Simulation summary

| formula | symmetry | system | measured | theory | remark | result |
|---|---|---|---|---|---|---|
| B1 Ca2 Co2 Si1 | Immm | -3% (100) biaxial strain | - | HSE06 | - | density of states within about 0.2 eV of the Fermi energy 0.282 states/eV per atom; mean biaxial stress (tension positive) -5.612 GPa |
| Ba1 Mg1 O6 W1 Y1 | Cm | - | - | PBEsol | - | density of states within about 0.2 eV of the Fermi energy 0.540 states/eV per atom; polycrystalline shear modulus in the Voigt-Reuss-Hill approximation 64.31 GPa; E<sub>Hill</sub> 168.2 GPa; Hill-averaged Poisson ratio 0.308; speed of sound (longitudinal, polycrystalline) 5.870 km s⁻¹; aggregate shear-wave velocity V<sub>S</sub> 3.094 km s⁻¹ |
| Au4 Ti1 | I4/m | +0.75% uniaxial deformation along [100] | - | r2SCAN | - | density of states within about 0.2 eV of the Fermi energy 0.643 states/eV per atom; ΔE vs. the undeformed cell 0.221 meV per atom; uniaxial tensile stress (negative in compression) 0.607 GPa |
| Pt1 Si2 Y3 Zn3 | P-62m | - | - | WC | - | density of states within about 0.2 eV of the Fermi energy 0.433 states/eV per atom |
| C1 La2 | P4/mmm | - | - | PBEsol | - | density of states within about 0.2 eV of the Fermi energy 0.847 states/eV per atom; average Fermi velocity 3.732 10⁵ m/s; polycrystalline shear modulus in the Voigt-Reuss-Hill approximation 32.70 GPa; E<sub>Hill</sub> 83.80 GPa; elastic stiffness c11 116.2 GPa; elastic stiffness c12 35.31 GPa |
| Ba1 Si6 Y2 | R-3m | - | - | r2SCAN | doubtful | density of states within about 0.2 eV of the Fermi energy 0.499 states/eV per atom |
| CrAu4 | I4/m | - | ordered moment = 3.2 μB (Au4X structure, for Cr, literature magnetic measurement) | HISS | not the ground state | density of states within about 0.2 eV of the Fermi energy 0.256 states/eV per atom; spin polarisation of the electronic states near the Fermi level 6.55 %; maximum local spin moment 4.243 μ_B |
| Au2 Ni1 Sc3 | P4/mmm | - | - | MS0 | - | density of states within about 0.2 eV of the Fermi energy 0.609 states/eV per atom |
| Ru2 Si3 | I4/mmm | - | - | PBEsol+SOC | - | density of states within about 0.2 eV of the Fermi energy 0.759 states/eV per atom; maximum local spin moment 0.328 μ_B; max. abs. orbital moment on a single atom 0.009 μ_B |
| C2 Mo1 Si2 Ta3 | P3m1 | - | - | r2SCAN | - | density of states within about 0.2 eV of the Fermi energy 0.307 states/eV per atom |
| LaNiPtGa | R3m | - | - | r2SCAN | - | density of states within about 0.2 eV of the Fermi energy 0.602 states/eV per atom |
| Al1 N3 Zr2 | Immm | - | - | PBEsol+SOC | - | density of states within about 0.2 eV of the Fermi energy 0.253 states/eV per atom |